Within r2SCAN meta-GGA, BaVAsO6 [P312] is found to have a theoretical minimum direct band gap of 1.772 eV.
A two-dimensional crystal of Te2As2Se [#166] (1 layer thick) was studied in LAK, where its theoretical minimum direct band gap equals 1.041 eV.
Within r2SCAN meta-GGA, the (11-20) facet of lead selenide [#194] (4.2 Å slab) is found to have a theoretical minimum direct band gap of 1.827 eV. Experimentally, bulk PbSe (rocksalt, Fm-3m) has a smallest direct gap of 0.29 eV (300 K).
Within vdW-DF2, the (010) facet of BeGeN2 [#33] (8.9 Å slab) is found to have a theoretical minimum direct band gap of 2.484 eV. When bulk BeGeN2 (Pmc21) is measured, the band gap is 4.9 eV (powder, diffuse reflectance).
A two-dimensional crystal of HfNAt [#59] (thickness of 2 layers) was studied in sX-LDA, where its theoretical minimum direct band gap equals 1.558 eV.
Within HSE06 hybrid DFT, In2TiO3 [Pnma] is found to have a theoretical minimum direct band gap of 1.748 eV.
PbSn5Te6 [C2/m] was studied in HSE06 hybrid DFT, where its theoretical minimum direct band gap equals 0.412 eV.
Within DFT (PBEsol), the (100) facet of BaSr2O3 [#71] (7.4 Å slab) is found to have a theoretical minimum direct band gap of 1.909 eV.